Compound  Symmetry  Theory  Average volume per atom [Å^3/atom]  measured
TiO2 (titanium dioxide)  #62  PBE  17.1  TiO2 (P42/mnm): volume = 10.39 Å³/atom (diffraction)
GeSiN2O  P21  PBEsol  12.9  -
Pb2ZrTiO6 (PZT 50/50)  #99  SevenNet-l3i5 (machine-learned potential)  14.4  -
NiCuAl  #107  PBEsol  11.7  -
chalcopyrite AgInSe2  I-42d  SevenNet-0 (machine-learned potential)  29.1  volume = 27.00 Å³/atom (diffraction)
WMoGeSi3  #38  PBE  14.1  -
Mg2PCl  P-6m2  PET-OMAD-S+D3(BJ) (machine-learned potential)  21.6  -
CaSO3 (calcium sulfite)  #62  MACE-MPA-0 (machine-learned potential)  14.3  -